At the r2SCAN+rVV10 level, Cs2CaCl4 [I4/mmm] shows a formation energy from the elements of -2.58 eV/atom. At the HSE06 hybrid DFT level, antifluorite Li2Te [Fm-3m] shows a calculated minimum vertical gap between the valence and conduction bands of 3.98 eV. At the r2SCAN meta-GGA level, NaLaSiSe4 [Ama2] shows a V/N of 26.5 Å^3/atom. According to our DFT code (PBEsol), configuration 855571 of 4 N and 2 H on Si(001) has a ΔE vs. initial structure of -4.15 eV. According to the study of a defect (r2SCAN, against HSE06's band edges), interstitial H in Ag2TeS3 [Cc] has a defect formation energy (DFE) with EF at the center of the band gap, under defect-favoring growth conditions of 1.17 eV. According to VASP (PBEsol with hybrid band edges), SnSe with Na impurities at 10^18.4 cm⁻³, grown at 490 °C under conditions corresponding to 1 on a scale from anion-poor (0) to anion-rich (1) has a log10 of the p-type carrier density in 1/cm³ of 19.02, an acceptor ionization energy EA of 0.00163 eV, a log₁₀(compensating charge density/cm⁻³) of 13.93 and a supersaturation Δμ of -0.415 eV. According to our DFT code (r2SCAN), germanium containing 10^20.48 gallium atoms per cm³ and grown at 850 °C has a log10 of the p-type carrier density in 1/cm³ of 20.48 and an acceptor ionization energy EA of 0.00847 eV. At the G₀W₀@r2SCAN level, Na8(O2)(PO4)2 [P-1] (start: r²SCAN) shows a min. Eg^dir (G0W0, r2SCAN start) of 6.66 eV and a lowest direct bandgap relative to the fundamental bandgap (one-shot GW from r2SCAN) of 0.00 eV. According to PBE barriers and bonds in kinetic Monte Carlo, Au/Pd(100) (ε = +2%, T = 360 K, F = 0.2 ML/s) has a log₁₀ of the island number density in cm⁻² of 12.70 and a bare area fraction of the seed at θ = 1 ML of 2.64 %. According to rev-vdW-DF2, Tl2O [R-3m] has a V/N of 23.7 Å^3/atom. In experiments on Tl2O (R-3m), the volume is 22.51 Å³/atom (diffraction). According to r2SCAN+rVV10, PtTi2Te4 [C2/m] has a net spin moment of 0.00 μB/atom. According to r2SCAN meta-GGA, EuSiF [R-3m] has a formation energy from the elements of -2.26 eV/atom.